First-principles data

## cubic Li3Au [Fm-3m, #225]
GGA-PBE results
N(E) within ~0.4 eV of EF: 0.327 states/eV per atom

## rhombohedral Si5CGe4 [R3m, #160], (11-20) slab, 3.8 Å thick film
LDA results
remark: doubtful: it includes the strain energy of another functional's geometry
surface energy: 0.9 J/m^2

## trigonal Mg2ZnO3 [P-3m1, #164], Ag_Zn, 1 in every 4 substituted
GGA-PBEsol results
total spin moment per cell: 1 Bohr magnetons
largest local magnetic moment (spin contribution): 0.413 Bohr magnetons

## BVS4 [I-4], (100) surface, 10.1 Å film
GGA-PBEsol results
mean nearest-neighbour (NN) spacing: 1.942 angstrom
slab thickness d between the centres of the outermost atoms: 9.827 angstrom
smallest interatomic separation: 1.802 angstrom

## Ag3In [Cmmm], Zn substituting for Ag (site 2 of 2), under +0.5% of biaxial strain in the (110) plane, 1 in 24
optB88-vdW results
N(E) within ~0.4 eV of EF: 0.293 states/eV per atom

## tetragonal RuCuAg [I4mm, #107], Va_Ru (q = 0), pure-element reservoirs, 27-atom supercell
GGA-PBEsol results
formation energy E_f: 0.1 eV

## orthorhombic Ni2AlAs [Pmn21, #31], (100) slab, 5.3 Å thick film
GGA-PBE results
N(E) within ~0.2 eV of EF: 0.695 states/eV per atom

## hexagonal cadmium(II) selenide, Va_Se (q = 0), 36-atom cell, Cd-rich growth conditions
GGA-PBE results
formation energy E_f: 1.6 eV

## orthorhombic MgSc2V2Cd [Cmmm, #65]
PET-OMat-S (machine-learned potential) results
lowest zone-center optical phonon frequency (negative if imaginary): 80.23 cm-1

## hexagonal gallium monophosphide, (11-20) slab, 7.8 Å thick film
HSE06@PBE results
calculated band-gap energy: 2.4 eV
measured: GaP (P63mc): band gap = 2.19 eV (nanostructure, film, 10 K, photoluminescence excitation)

## rhombohedral Al3InAsSb3 [R3m, #160], (11-20) slab, 4.3 Å thick film
HSEsol results
ionization potential (IP): 4.6 eV

## hexagonal InCoO3 [P63/mmc, #194], Mg_Co, 1 in every 6 substituted
GGA-PBE results
substitutional energy: -3.5 eV

## SrNi2As2, (101) film, about 8 Å thick (on the ordered crystal's own axes), with Ge for the outermost As
PW91 results
work function φ: 4.3 eV

## monoclinic AlTaO4 (aluminum orthotantalate) [C2/m, #12], (100) slab, 17.4 Å thick film
LDA results
EA: 4.2 eV

## InBi [P4/nmm], (100) surface, 19.9 Å film
GGA-PBE results
surface energy: 0.4 J/m^2

## triclinic ordered Ga0.5Al0.5As [P1, #1], Va_Al (q = 0) (site 2 of 3), pure-element reservoirs, 24-atom supercell
revPBE+D3(BJ) results
remark: doubtful: it includes the strain energy of another functional's geometry
formation energy E_f: 3.9 eV